| Compound | Space group | Case | Theory | Remark | Result | measured |
|---|---|---|---|---|---|---|
| Cr-Co compound CrCo2 | Pnma | on the lattice of CrRh2 | PBEsol | doubtful | average nearest-neighbor distance 2.554 Å; mean Co-site bond distance (CN = 12) 2.619 Å | - |
| V2Ni3 | I4/mmm | - | MACE-MPA-0 (machine-learned potential) | - | arithmetic mean of the Voigt and Reuss shear moduli 71.38 GPa; VRH Young's modulus 189.5 GPa; C11 284.6 GPa; C12 96.60 GPa; C13 146.1 GPa; C33 320.5 GPa | - |
| PtSi2 | Pnnm | on the lattice of PtGe2 | r2SCAN | - | elastic-constant Debye temperature TD 356.8 K | - |
| orthorhombic Mo2C | - | +1.5% biaxial strain in the (100) plane | r2SCAN | - | unit-cell edge length a 4.655 Å; unit-cell edge length b 6.149 Å; c 5.288 Å; crystal density 8.948 g/cc; average nearest-neighbor distance 2.103 Å; shortest C nearest-neighbour distance 2.103 Å | Mo2C (Pbcn): a = 4.731 Å (powder XRD, on the paper's own axes); unstrained Mo2C (β, orthorhombic, Pbcn): density 9.18 g/cm³ |
| calcium silver tin sulfide (CaAg2SnS4) | I222 | - | HSE06 | - | average volume per atom 24.4 Å3/atom | - |
| platinum nickel palladium telluride (Pt2NiPdTe8) | P-1 | - | r2SCAN | - | density of states within about 0.4 eV of the Fermi energy 0.429 states/eV per atom | - |
| Hg2Cd3Se2Te3 | Cm | -0.8% biaxial strain in the (001) plane | Stillinger-Weber (force field) | - | average volume per atom 31.1 Å3/atom | - |
| SnZn2Ag4SiO8 | P1 | -2.4% biaxial strain in the (100) plane | r2SCAN | - | strain energy 6.009 meV/atom; mean in-plane stress σ∥ (positive = tensile) -2.602 GPa | - |
| Re-W-Cr compound ReWCr10 | P-1 | +1% biaxial strain in the (001) plane | r2SCAN+rVV10 | - | density of states within about 0.4 eV of the Fermi energy 0.761 states/eV per atom; strain energy 3.936 meV/atom; mean in-plane stress σ∥ (positive = tensile) 5.234 GPa | - |
| cobalt palladium arsenide (CoPdAs) | P4/nmm | - | PBEsol | - | density of states within about 0.2 eV of the Fermi energy 0.206 states/eV per atom | - |
| C2HgN2O2 | C2/m | - | HSE06+D3 | - | calculated bandgap energy 3.63 eV | - |
| TlAgSiSe4 | I-4 | - | PET-OMAD-S (machine-learned potential) | without LO-TO splitting | highest optical phonon frequency at Γ 403 1/cm | - |
| Cr2FePt9 | P4/mmm | - | r2SCAN | - | isotropic aggregate VS 2.318 km/s; elastic-constant Debye temperature TD 315.3 K | - |
| Co-V compound CoV | Pm-3m | - | LDA | - | net magnetization 0.89 μB/atom | - |
| V-Pt compound V2Pt3 | I4/mmm | - | RPA@r2SCAN | - | E_f -0.59 eV per atom | - |
| InGeSb | Cm | - | PBEsol | - | K0 57 GPa | - |